Computed values

Formula	Symmetry	Case	lab value	Method	Remark	Result
BaFe₂PbO₆	P4/mmm	-2.4% biaxial strain in the (001) plane	-	DFT-PBEsol	-	D(E) averaged from about 0.2 eV below to about 0.2 eV above EF 0.286 states/eV per atom; electron spin polarization in an energy window around EF -6.12 %; highest spin moment of any atom 2.713 μ_B; average in-plane stress (σxx + σyy)/2 (tensile > 0) -6.694 GPa
rock-salt ZrN	Fm-3m	-	-	DFT-PBE	without LO-TO splitting	highest Γ-point phonon frequency 480 1/cm
In2PSb	R3m	at 8 GPa	-	DFT (LDA)	without LO-TO splitting	highest Γ-point phonon frequency 347 1/cm
TaGaP	P-62m	+1.5% uniaxial strain along [0001], other dimensions held	-	DFT-r2SCAN	-	D(E) averaged from about 0.2 eV below to about 0.2 eV above EF 0.451 states/eV per atom
GaAl₃P₂As₂	Pm	-	-	DFT-PBE	-	volume per atom 22 Å³ per atom
EuGeSb2	P3m1	-	-	SevenNet-l3i5 (machine-learned potential)	doubtful: it relaxed to a cell whose proportions differ from the given one's by over 8%	E_f -0.2 eV per atom
HfZrN	Cmmm	-	-	DFT-PBEsol	-	DOS(EF) 0.472 states/eV per atom
MnNbAs₂	P3̄m1	+1% biaxial strain in the (0001) plane	-	DFT (LDA)	-	D(E) averaged from about 0.2 eV below to about 0.2 eV above EF 0.673 states/eV per atom; mean Fermi velocity ⟨vF⟩ 2.910 10⁵ m/s; electron spin polarization in an energy window around EF -21.18 %; highest spin moment of any atom 2.108 μ_B
ZrNb4AlN6	P3m1	-	-	PET-OMat-S (machine-learned potential)	-	elastic stiffness constant C44 160.8 GPa
Pb₇SeTe₆	C2/m	+0.8% biaxial strain in the (001) plane	-	PET-OMat-S (machine-learned potential)	-	volume per atom 35 Å³ per atom
LaY	P3m1	+0.75% shear strain between [1-100] and [11-20]	-	DFT-r2SCAN	-	⟨dNN⟩ 3.611 Å; shortest Y nearest-neighbour distance 3.561 Å; longest Y bond length in the first coordination shell 3.710 Å
HP3-silicon(IV) sulfide	-	-0.8% biaxial strain in the (001) plane	unstrained SiS2 (I-42d): volume 21.34 Å³/atom (diffraction)	DFT-PBE	-	volume per atom 23 Å³ per atom
chromium monoboride	Cmcm	-1% uniaxial strain along [010]	-	WC	-	D(E) averaged from about 0.2 eV below to about 0.2 eV above EF 0.671 states/eV per atom; mean Fermi velocity ⟨vF⟩ 3.382 10⁵ m/s
ScInN2	R-3m	-3% uniaxial strain along [0001]	-	HSE03	doubtful: it includes the strain energy of another functional's geometry	strain energy per atom 15.34 meV atom⁻¹
Ca₄Mn₉O₁₇	C2	-	-	DFT-r2SCAN	-	highest spin moment of any atom 4.310 μ_B
Sc₂GaN₃	I4/mmm	-	-	DFT-PBE	-	E_f -1.3 eV per atom